DFT results

* C4H6N6O3 [C2/c], at 3 GPa: TASK calculated E_gap 2.74 eV
* Mo1 Nb2 V3 [R-3m], -3% biaxial strain in the (0001) plane, other dimensions held: LDA (VWN) calculated E_gap 0.00 eV
* Ti4Ag3Au5 [Imm2]: DFT (r2SCAN) calculated E_gap 0.00 eV
* Ca1 Fe1 Ge2 Ru1 [I-4m2]: MS-B86bl calculated E_gap 0.00 eV
* Cu2 Mg1 O2 Se2 Sr2 [I4/mmm], at 16 GPa: DFT (r2SCAN) calculated E_gap 2.24 eV
* Hf1 Pt1 S6 V1 [P312]: HSE06+D3(BJ) calculated E_gap 0.00 eV
* Ge1 Ni3 Te4 [I-42m]: PBEsol+DMFT calculated E_gap 0.00 eV
* 4H-Ge [P63/mmc], +3% uniaxial strain along [0001]: hybrid DFT (HSE06) calculated E_gap 0.21 eV
* Cd1 Li2 S1 Te1 [P3m1], +4.5% biaxial strain in the (0001) plane, other dimensions held: hybrid DFT (HSE06) calculated E_gap 2.31 eV
* diyttrium tricarbide [I-43d], -2% uniaxial strain along [110]: mBEEF calculated E_gap 0.00 eV [expt.: unstrained Y2C3 (Pu2C3 type, I-43d): band gap = 0 eV (a metal, no gap)]
* C10 Hg1 Mn2 O10 [P-1]: sX-LDA calculated E_gap 3.24 eV
* Ir6Al5Si [Cmmm]: BLYP calculated E_gap 0.00 eV
* zircon-type ytterbium vanadate: DD-r2SCANH (remark: 4f levels left out) calculated E_gap 5.41 eV [expt.: band gap = 3.79 eV (optical absorption)]
* Ba2 Hg1 S3 [Pnma]: hybrid DFT (HSE06) calculated E_gap 2.31 eV
* ordered Sn0.5Si1.5O3 [R3], on the lattice of SnGe3O6: SCAN calculated E_gap 2.00 eV
* Nb1 Si2 Zr2 [P4/mbm]: DFT (r2SCAN) calculated E_gap 0.00 eV
* TiSn3SSe7 [P3m1], -0.75% biaxial strain in the (0001) plane: mBEEF calculated E_gap 0.37 eV
* Ge1 Rh4 Ti1 Zn2 [P4/mmm], +2% biaxial strain in the (001) plane, other dimensions held: DFT (r2SCAN) calculated E_gap 0.00 eV
* Al1 Mg2 Pt1 [P6_3/mmc]: hybrid DFT (HSE06) calculated E_gap 0.00 eV
* rock-salt NbC [Fm-3m], +0.8% biaxial strain in the (110) plane: WC calculated E_gap 0.00 eV [expt.: unstrained NbC (Fm-3m): band gap = 0 eV (a metal, no gap)]
* Co1 Hf2 Si2 [C2/m], +3% biaxial strain in the (001) plane: DFT (r2SCAN) calculated E_gap 0.00 eV
* Nb2 Pt2 Se5 Te3 [P3m1]: DFT (LDA) calculated E_gap 0.00 eV
* Cs1 Hg1 Se3 Y1 [Cmcm], +0.75% uniaxial strain along [010]: TASK calculated E_gap 2.48 eV [expt.: unstrained Cs1 Hg1 Se3 Y1 (Cmcm): band gap = 2.54 eV (single crystal, (001) face, single-crystal optical absorption)]
* Mo1 V11 [Immm]: HSE12s (remark: doubtful: it relaxed to a cell whose proportions differ from the given one's by over 8%) calculated E_gap 0.00 eV
* Fe3 In2 Si4 [Cmcm]: DFT (LDA) calculated E_gap 0.00 eV
* Ag1 Cl4 Cu2 [P-42m], at 2 GPa: DFT-PBEsol calculated E_gap 0.00 eV
* O6 Sb1 Sr2 Ta1 [R-3], at 6 GPa: GLLB-SC calculated E_gap 2.60 eV
* O7 Sb2 Zn2 [C2/m], +2.4% uniaxial strain along [001]: GW (G0W0@HSE06) calculated E_gap 4.33 eV
* Cr1 Mn1 Si2 [P2_1]: DFT (r2SCAN) calculated E_gap 0.00 eV
* Ag1 Ba1 Sc1 Se3 [P2_1/m], -1.6% biaxial strain in the (001) plane: DFT-PBEsol calculated E_gap 0.45 eV
* In1 Pt1 Ti6 [Pm-3], at 1.5 GPa: AM05 calculated E_gap 0.00 eV
* orthophosphoric acid [Cm], at 4 GPa: HSE06+D3 calculated E_gap 8.10 eV